Computed values

crystal & space group & case & theory & result & measured \\
\hline
Li1 Mg2 O2 & R-3m & - & r²SCAN+rVV10 & formation energy from the elements -2.29 eV per atom & - \\
tin difluoride & Fdd2 & - & r2SCAN & calculated smallest direct gap 4.43 eV & - \\
Cs2TlI3 & P-3m1 & - & r2SCAN & pressure coefficient of the mean refractive index 56.42 10⁻³ per GPa; largest stress-optical coefficient 97.39 per TPa; max. AOFM for longitudinal acoustic waves 125 10⁻¹⁵ s³/kg & - \\
Bi2 In3 & P-3m1 & - & rev-vdW-DF2 & density ρ 7.73 g/cc; DOS(E_F) 0.41 per eV per atom & - \\
Hg1 O5 Te2 & P2_1/c & - & r²SCAN+rVV10 & magnetization M 0.00 μB per atom & - \\
Br3 H2 N1 Zn2 & Pc & - & r2SCAN & electronic part of the relative permittivity at the r²SCAN level 3.40 & - \\
BaPd3As4 & P6/mmm & - & r2SCAN & formation energy from the elements -0.47 eV per atom & - \\
thallous oxalate & P2_1/c & - & HSE06 & calculated smallest direct gap 4.00 eV & - \\
TlCl3 & C2/m & - & r²SCAN, of the electrons alone, at long wavelengths & n_max − n_min 0.167; RI 1.933 & - \\
Cl10 Lu6 Pt1 & P-1 & - & HSE06 & calculated smallest direct gap 1.59 eV & - \\
Cd2 Li2 Zn1 & P4/m & - & r2SCAN & formation energy from the elements -0.17 eV per atom & - \\
Br4 La2 Lu2 Os1 & C2/c & temperature: 300 & Boltzmann equation in PET-OMat, on a structure that the potential relaxed and DFT didn't & κ_C/(κ_P + κ_C) at 300 K (phonon BTE, ML potential) 30 %; four-phonon scattering fraction for heat-carrying phonons at 300 K (BTE, MLIP) 14 %; phonon MFP at 50% of cumulative κ_L at 300 K from the Boltzmann transport equation with an MLIP 6.7 nm & - \\
LiNbO3-type nickel titanium trioxide & - & - & r²SCAN+U & magnetization M 0.00 μB per atom & NiTiO3 (R-3): saturation moment per atom 0.446 μB (in a saturating field, 1.5 K, pulsed-field magnetisation) \\
Br1 Ga1 Se1 & P6_3mc & - & r2SCAN & electron effective mass m* 0.19 m₀ & - \\
Hg3AsS4Cl & P63mc & - & r2SCAN & magnetization M 0.00 μB per atom & - \\
ordered Ga0.75Al0.25 & Cm & wavelength: 633, thickness: 10 & r²SCAN+rVV10, for the best-conducting or the mean polarisation & lowest plasmon energy for the electric field along the most conductive direction or averaged over directions 14.04 eV & - \\
potassium hexafluoroarsenate(V) & F-43m & - & r²SCAN+rVV10 & formation energy from the elements -2.64 eV per atom & - \\
Mg3 Rb1 Te4 Tl1 & P2 & - & r²SCAN+rVV10 & volume per atom 34.3 Å3/atom & - \\
cubic cesium trichlorogermanate & - & - & r²SCAN+rVV10 with independent particles and HSE06's gap, where absorption reaches 1 per μm & photon energy at which the absorption coefficient reaches 1 μm⁻¹ 1.28 eV & - \\
Na2Sr2Ti4VSi2O16(PO4) & P1 & - & r2SCAN & volume per atom 12.0 Å3/atom & - \\
Ge2 Li1 N3 & Cmc2_1 & - & r²SCAN+rVV10 & formation energy from the elements -0.51 eV per atom & - \\
Bi1 Cu1 Zr1 & F-43m & - & PBE & magnetization M 0.00 μB per atom & - \\
N2 Y1 Zr1 & R-3m & - & r2SCAN & magnetization M 0.00 μB per atom & - \\
O8 Pt3 Sr2 & C2/m & - & r2SCAN & formation energy from the elements -1.49 eV per atom & - \\